DFT results

Formula & Symmetry & System & Theory & Remark & Result & expt. \\
\hline
NbTi$_5$C$_2$N$_2$ & C2, No. 5 & +2% biaxial strain in the (001) plane & DFT-r2SCAN & - & volume 12.1 Å³/atom & - \\
Zr$_3$Te$_2$S & R32, No. 155 & +1.6% biaxial strain in the (0001) plane & PET-OMat-S (machine-learned potential) & - & volume 22.8 Å³/atom & - \\
SiGe & I$\bar{4}$m2, No. 119 & -1.6% biaxial strain in the (001) plane & GFN1-xTB (tight binding) & - & lowest optical phonon at the zone centre (negative if imaginary) 70.35 cm⁻¹ & - \\
B82 Ni$_2$In & - & at 4 GPa & DFT-PBEsol & - & volume 13.1 Å³/atom & Ni2In (P63/mmc) at ambient pressure: volume = 12.97 Å³/atom (diffraction) \\
SrZrCu4Si4 & P4mm & - & DFT-r2SCAN & doubtful: it includes the strain energy of another functional's geometry & formation energy -0.35 eV/atom & - \\
AlPb2BiO6 & Fm-3m & - & LAK & doubtful: the gap is so narrow that the bands may be inverted & hole mass (harmonic mean over directions) 1.443 m_e & - \\
VCoB2 & I-4m2 & at 2.5 GPa & DFT-PBEsol & - & lattice constant a 2.947 Å; lattice constant c 15.04 Å; density 6.687 g/cm³; mean distance to the nearest neighbour 1.953 Å; shortest distance from Co to its first shell of neighbours 2.034 Å; longest distance from Co to its first shell of neighbours 2.130 Å & - \\
low quartz (silicon dioxide) & - & - & rigid-ion Morse (force field) & without LO-TO splitting & highest zone-center phonon frequency 1052 cm-1 & highest zone-centre phonon = 1157 cm⁻¹ (1.5 K, infrared reflectivity fit) \\